Calculated properties

Formula  Symmetry  Method  Remark  Heat of formation [eV per atom]  observed
Mo$_{4}$TiNb$_{2}$  R3m  SevenNet-l3i5 (machine-learned potential)  -  -0.12  -
Ba2AgAs  R-3m  PET-MAD-S 1.6 (machine-learned potential)  -  -0.87  -
TaWN  P4/nmm  LDA  -  -1.01  -
V$_{3}$ZrTi$_{4}$Ge$_{4}$  I$\bar{4}$2m  PET-MAD-S 1.6 (machine-learned potential)  -  -0.57  -
ordered Cd$_{0.4}$Mg$_{0.4}$Zn$_{0.2}$Se  R3m  mBEEF  doubtful: it includes the strain energy of another functional's geometry  -0.97  -
Cs2TeF4Cl2  I4/mmm  TPSS  doubtful: it includes the strain energy of another functional's geometry  -2.12  -
PtNiLa$_{2}$Si$_{2}$  Pc  r2SCAN+rVV10  -  -0.98  -
AuBa$_{4}$  Pm$\bar{3}$m  SG4  -  -0.26  -
Bi2SSe2  R-3m  rVV10  -  -0.43  -
Y$_{3}$AsS$_{2}$  P$\bar{3}$m1  PBEsol  -  -1.98  -
ScGaAlN3  Imm2  PBEsol  -  -1.12  -
iron distannide (FeSn$_{2}$)  Fmmm  HSE06  -  0.08  -
Hg3SSeTe  Imm2  LDA  -  -0.17  -
Hf$_{3}$TeSe$_{8}$  R$\bar{3}$m  r2SCAN+rVV10  -  -1.14  -
ZnLa$_{2}$BaSe$_{5}$  I4/mcm  PBEsol  -  -1.75  -
Al$_{2}$SeSCl$_{2}$  P$\bar{1}$  r2SCAN+D3(BJ)-ATM  -  -1.45  -
primitive-mixed CuAu CZTS  -  mBEEF  doubtful: it includes the strain energy of another functional's geometry  -0.50  Cu2ZnSnS4 (I-4): formation enthalpy -468 kJ/mol (at 298 K, by reaction calorimetry from simple sulphides)
ordered Mg$_{0.25}$Zn$_{0.25}$Hg$_{0.5}$Se$_{0.25}$Te$_{0.75}$  Pmm2  r2SCAN-L  -  -0.45  -
YTeF  Cmcm  HSE06  -  -2.85  -
ordered BeZnTe$_{1.5}$S$_{0.5}$  Pm  r²SCAN  -  -0.59  -
Ag$_{4}$Pt$_{3}$Pd  C222  PBEsol  -  0.04  -
LuScCs$_{2}$S$_{4}$  P$\bar{3}$m1  r²SCAN  -  -2.05  -
SnBa$_{2}$OS$_{3}$  Immm  optB88-vdW  -  -1.89  -
ordered PbTi$_{0.5}$Zr$_{0.5}$O$_{3}$  P4mm  r²SCAN  -  -2.61  -
lithium hexafluorotitanate (Li$_{2}$TiF$_{6}$)  P$\bar{3}$1m  LDA  doubtful: it includes the strain energy of another functional's geometry  -3.47  -
PtAu$_{7}$  Fm$\bar{3}$m  LDA+SOC  doubtful: it includes the strain energy of another functional's geometry  0.03  -
ZnSc$_{2}$GeO$_{6}$  R$\bar{3}$  LAK  doubtful: it includes the strain energy of another functional's geometry  -2.75  -
CuWTaTi  F$\bar{4}$3m  r²SCAN  -  0.04  -
K$_{3}$RbCs$_{2}$TeS$_{2}$Se$_{3}$  P1  PBEsol  -  -0.91  -
BaSbAsBi  Cm  PBEsol  -  -0.49  -
In$_{3}$NiCo$_{2}$  C2/m  LDA  doubtful: it includes the strain energy of another functional's geometry  0.19  -
TaHfCSb  P6$_{3}$mc  HSE06  -  -0.67  -